- TaRuIrAl (Pmmm), with the lattice vectors of TaRuIrCo: HSE06 calculated band gap 0.00 eV
- HgZn₃SeS₃ (Pmm2): RS-DDH calculated band gap 2.18 eV
- Ga₃B₂As₅ (I-4m2), with the lattice vectors of Al₃B₂As₅: BLYP calculated band gap 0.38 eV
- FeNbO₄ (F222): SOGGA11-X calculated band gap 5.10 eV [expt.: FeNbO4 (alloy, Pbcn): band gap = 2.08 eV (photoelectrochemical spectral response)]
- YVO₄ (P4/nbm): TM calculated band gap 2.32 eV [expt.: YVO4 (I41/amd): band gap = 3.7 eV (phosphor host, Eu activated)]
- Si₂GeSn (R3m), biaxial ε∥ = +1.6%, (0001) plane: r²SCAN (remark: doubtful: the gap is so narrow that the bands may be crossed or inverted) calculated band gap 0.11 eV
- L21 TaCo₂Al, biaxial ε∥ = -2.25%, (001) plane: M06-SX calculated band gap 0.00 eV
- OsSb4 (C2221): HSE06 calculated band gap 0.93 eV
- Cd₃ZnTe₃S (Pmm2), -2% [001] uniaxial strain: DD-RSH-CAM+SOC calculated band gap 1.44 eV
- CuTe₂ (Pnnm): HSE06 calculated band gap 0.00 eV [expt.: CuTe2 (Pa-3): band gap = 0 eV (a metal, no gap)]
- Al₄N₃As (Cm): r²SCAN+SOC calculated band gap 0.00 eV
- antifluorite Na₂Se: GW (G0W0@r²SCAN) calculated band gap 3.87 eV
- ε-Co₃N: PBEsol+SOC calculated band gap 0.00 eV
- Au₂CdSiS₃Te (Cm): PBEsol (remark: doubtful: the gap is so narrow that the bands may be crossed or inverted) calculated band gap 0.09 eV
- InGaZnO₄ (R3m), biaxial ε∥ = -3%, (11-20) plane: PBEsol calculated band gap 1.27 eV [expt.: unstrained InGaZnO4 (R-3m): band gap = 3.5 eV (single crystal)]
- K₂MgC₂O₆ (R-3m): PBEsol0 calculated band gap 6.90 eV